DFT results

crystal & space group & system & experiment & functional & remark & result \\
\hline
CdGeO3 & R-3c & at 5 GPa & CdGeO3 (C2/c) at ambient pressure: volume = 12.98 Å³/atom (diffraction) & PET-OMAD-S (machine-learned potential) & - & atomic volume 10.1 Å3/atom \\
Pb2CoWO6 & C2/m & - & - & TASK & - & highest spin magnetic moment among all atomic sites 2.768 Bohr magnetons \\
MoNb₁₀ & C2/m, No. 12 & under an applied pressure of 8 GPa & - & DFT (PBEsol) & - & density of electronic states g(E) within roughly 0.4 eV on either side of the Fermi level 1.216 states/eV per atom \\
PtSn₂TaS₈ & P2/m, No. 10 & - & - & revTPSS & doubtful: the average over energy may be far from the value at the Fermi level itself, and can even change the other way & density of electronic states g(E) within roughly 0.4 eV on either side of the Fermi level 0.233 states/eV per atom \\